Calculated properties

[PBE] hexagonal In3LiMn6Sb3 in P-6m2: net magnetic moment μ = 1.09 μ_B/atom
[r2SCAN+D3(BJ)] monoclinic MgP2Te6Ti in C2 (remark: not the ground state): net magnetic moment μ = 0.11 μ_B/atom
[PBEsol] CuF2, freestanding sheet, +1.2% biaxial strain in its plane: net magnetic moment μ = 0.00 μ_B/atom
[PBE] hexagonal FeIn2MnO6 in P-6m2, +2.25% shear strain between [0001] and [1-100]: net magnetic moment μ = 0.86 μ_B/atom
[r2SCAN] ScCoF5 in Cmcm: net magnetic moment μ = 0.00 μ_B/atom
[revTPSS] trigonal Fe2Ni3 in P-3m1: net magnetic moment μ = 1.45 μ_B/atom; vs measured: Fe0.4Ni0.6 (alloy, Fm-3m): saturation moment per atom 1.5 μB (magnetisation)
[rSCAN] rhombohedral AlCr2NbSe6 in R3: net magnetic moment μ = 0.40 μ_B/atom
[PBEsol] monoclinic Co4Fe in C2/m, +3% uniaxial strain along [100]: net magnetic moment μ = 1.80 μ_B/atom; vs measured: unstrained Fe0.2Co0.8 (alloy): saturation moment per atom 1.95 μB
[PBEsol] BaPbV2Se6 in P-6m2, at 2 GPa: net magnetic moment μ = 0.16 μ_B/atom
[LDA] B2 FeV, -1.5% biaxial strain in the (001) plane: net magnetic moment μ = 0.34 μ_B/atom; vs measured: unstrained FeV (CuZn type, Pm-3m): saturation moment per atom 0.49 μB (0 K, ordered state)
[HSE06] cubic N4VZn4 in P-43m: net magnetic moment μ = 0.11 μ_B/atom
[PBE] orthorhombic GaMn2Si in Pmn21, spins alternating (100) planes: net magnetic moment μ = 0.00 μ_B/atom
[PBEsol] Mn2CuAl in Pmmm, +1.5% shear strain between [010] and [100]: net magnetic moment μ = 1.36 μ_B/atom
[PBE] MnNiF4 in Cmmm: net magnetic moment μ = 0.50 μ_B/atom
[PBEsol] spinel MnSc2Se4: net magnetic moment μ = 0.71 μ_B/atom; vs measured: saturation moment per atom 0.6786 μB (single crystal, in a saturating field, 0.5 K, pulsed-field magnetization to 23 T)
[vdW-DF-cx] orthorhombic CoFeNiPt in Pmmm: net magnetic moment μ = 1.38 μ_B/atom; vs measured: Fe0.25Co0.25Ni0.25Pt0.25 (alloy, Fm-3m): saturation moment per atom 1.456 μB (50 K, isothermal magnetization curve)